Calculated properties

At the PBE0@PBE level, a freestanding sheet of In₄Ga₂Se₅S (in-plane ε_xx = ε_yy = +0.75%) (remark: doubtful) shows a VBM depth below vacuum of 6.77 eV.
According to DFT (r2SCAN), rhombohedral BiFeO₃ (+3% strain along [0001], no Poisson relaxation) (remark: not the ground state) has a maximum site-projected spin moment of 4.123 Bohr magnetons, a strain energy per atom of 4.125 meV per atom and a uniaxial stress (+ tensile, − compressive) of 3.764 GPa. Measurements on unstrained BiFeO3 (R3c) find an ordered moment of 3.8 μB (for Fe, approximate).
According to HSE06@PBE, ZrGeO4 [I-4m2] has a computed E_gap of 4.94 eV.
According to DFT (PBEsol), MnZnSe2 [P-6m2] (remark: doubtful) has a D(E) averaged from about 0.2 eV below to about 0.2 eV above E_F of 0.191 states/eV per atom and a spin polarisation of the electronic states near the Fermi level of 6.80 %.
At the DFT (PBEsol) level, Nb₂Cr₂CN [P4mm] (uniaxial strain ∥ [100]: +1.5%) shows a D(E) averaged from about 0.2 eV below to about 0.2 eV above E_F of 0.427 states/eV per atom, a strain energy per atom of 3.271 meV per atom and a uniaxial stress (+ tensile, − compressive) of 6.256 GPa.
At the PET-OMat-S (machine-learned potential) level, ScInN₂ [Cmmm] shows a VRH shear modulus G of 108.6 GPa, a polycrystalline Young's modulus (Hill) of 270.8 GPa, a frequency of the highest optical mode at Γ in the computed cell of 531.0 cm⁻¹, an energy difference ΔE with respect to the Amm2 ordered configuration of 2.220 meV per atom, a Poisson's ratio (Voigt–Reuss–Hill average) of 0.247 and a polycrystalline longitudinal elastic wave velocity v_l of 7.141 km s⁻¹.
According to optB88-vdW, hexagonal BN (under +0.75% shear between [112̄0] and [11̄00]) has a lowest zone-centre optic mode frequency (negative when imaginary) of 61.48 cm⁻¹.
At the MACE-MPA-0 (machine-learned potential) level, Li₂NbBiO₆ [R3] shows a volume of 12.4 Å³ per atom.
According to rigid-ion Morse (force field), akimotoite (MgSiO₃) (biaxial ε_∥ = +1.5%, (0001) plane) has a volume of 9.5 Å³ per atom. Experiment gives unstrained MgSiO3 (R-3) a volume of 8.75 Å³/atom (diffraction).
At the DFT (PBE) level, V₃NiAl₂C [Fd3̄m] shows a magnetic moment of 0.00 μ_B/atom.
According to GFN1-xTB (tight binding), bulk Janus 3R-MoSSe (remark: doubtful: it relaxed to a cell whose proportions differ from the given one's by over 8%) has a compression modulus of 50 GPa.
At the PBE+D3 level, AlP₃N₄ [P6̄m2] shows a D(E) averaged from about 0.2 eV below to about 0.2 eV above E_F of 0.257 states/eV per atom.
According to MACE-MPA-0 (machine-learned potential), Pb₃SnTi₂O₉ [P4/mmm] has a volume of 13.0 Å³ per atom.
At the PET-MAD-S 1.6 (machine-learned potential) level, YTaCu₂Si₄ [P4mm] shows a formation energy of -0.38 eV/atom.
According to PET-OMAD-S (machine-learned potential), AgInBi₂ [Immm] (biaxial ε_∥ = -2%, (001) plane) has a volume of 26.6 Å³ per atom.
According to DFT (PBEsol), Ge₃Si [P6̄m2] (uniaxial strain ∥ [0001]: -3%) (remark: without LO-TO splitting) has a highest-frequency Γ mode without LO–TO splitting of 406 cm⁻¹.
At the DFT (r2SCAN) level, a freestanding sheet of Sn₃Se₄S₂ (uniaxial strain of -1% in the sheet plane, transverse to the shortest primitive vector) shows an orientationally averaged effective hole mass (harmonic average) of 0.409 m0, a strain energy per atom of 0.914 meV per atom and a uniaxial stress (tension positive) of -0.695 N/m.
At the DFT (r2SCAN) level, Ta₅WN₃ [Cm] (-3% biaxial strain parallel to (100), zero out-of-plane strain) shows an average nearest-neighbour interatomic distance of 2.084 angstrom, a shortest N–neighbor distance in the first coordination shell of 2.059 angstrom and a largest N–ligand distance in the first coordination shell of 2.133 angstrom.
At the DFT (PBE) level, 4H-Cu [P63/mmc] shows a length of lattice vector a of 2.563 angstrom, a lattice constant c of 8.431 angstrom, a crystal density of 8.800 g cm⁻³ and an average nearest-neighbour interatomic distance of 2.563 angstrom. In the lab, Cu (cubic, Fm-3m) shows a density of 8.92 g/cm³ (293 K).
According to DFT (PBE), a sheet of ScBCO has a lowest zone-centre optic mode frequency (negative when imaginary) of -125.5 cm⁻¹.
At the DFT (PBE) level, Y2CoZn4Pb4 [Pmm2] (+2% biaxial strain in the (010) plane, other dimensions held) shows a D(E) averaged from about 0.4 eV below to about 0.4 eV above E_F of 0.525 states/eV per atom, a strain energy per atom of 6.778 meV per atom and a mean biaxial stress (tension positive) of 2.343 GPa.
At the DFT (r2SCAN) level, α-Ga4GeO8 [C2/m] (+6.75% shear strain between [010] and [001]) shows a m_e* of 0.28 m0.
According to DFT (PBE), CoSi₂ [I4/mmm] has a volume of 12.0 Å³ per atom. Experimentally, CoSi2 (Fm-3m) has a volume of 12.87 Å³/atom (diffraction).
According to PBE+U, AgInV₂O₆ [Cmcm] has a length of lattice vector a of 7.801 angstrom, a lattice parameter b of 7.408 angstrom and a lattice constant c of 7.779 angstrom.